Simulation summary

Task: estimate the r²SCAN+rVV10 result for Ge2SiH in P-3.
Answer: theoretical density 4.00 g/cm3 and cohesive energy 3.79 eV/atom

Q: What does r²SCAN+rVV10 give for CdSiP2 chalcopyrite?
A: The mean refractive index change per unit pressure is -3.42 10⁻³ per GPa, the maximum stress-optic constant C is 39.1 per TPa, the maximum M2 (longitudinal acoustic mode) is 16.65 10⁻¹⁵ s³/kg and the maximum Brillouin figure of merit n⁷p²/(ρv) is 158.6 10⁻⁹ m² s/kg.

Task: estimate the DFT (r2SCAN) result for Na4Zr2Si3O12 in R-3c, no. 167.
Answer: V/N 12.9 Å³/atom
Measurements on it find a volume of 12.87 Å³/atom (diffraction).

Q: What does r²SCAN+rVV10 give for Ag2Mo2O7 in P21/c?
A: The V/N is 13.2 Å³/atom.
When Ag2Mo2O7 (P-1) is measured, the volume is 13.37 Å³/atom (diffraction).

Q: What does r²SCAN+rVV10 with independent particles and HSE06's gap give for SrInCl3 in Cmc21, no. 36?
A: The high-frequency dielectric constant ε∞ in the independent-particle approximation is 3.55, the Abbe number (νd) is 20.9, the polarization anisotropy of the absorption onset is 0.54 eV, the maximum theoretical power conversion efficiency (PCE) of a solar absorber layer 500 nm thick is 0.0 % and the linear absorption coefficient at a wavelength of 589 nm is 0.00 per μm.

Q: What does r²SCAN with independent particles and r²SCAN's gap give for 1T-ZrSe2 in P-3m1, no. 164?
A: The high-frequency dielectric constant ε∞ in the independent-particle approximation is 10.78 and the polarization anisotropy of the absorption onset is 0.14 eV.

Task: estimate the PBEsol, at 300 K with vibrations result for LaFePO in P4/nmm, no. 129.
Answer: atomic volume at 300 K with phonon contributions (PBEsol) 15.92 Å³/atom

Q: What does DFT (r2SCAN) give for La3YI2O12Cl2 in P1, no. 1?
A: The E_form is -2.15 eV/atom.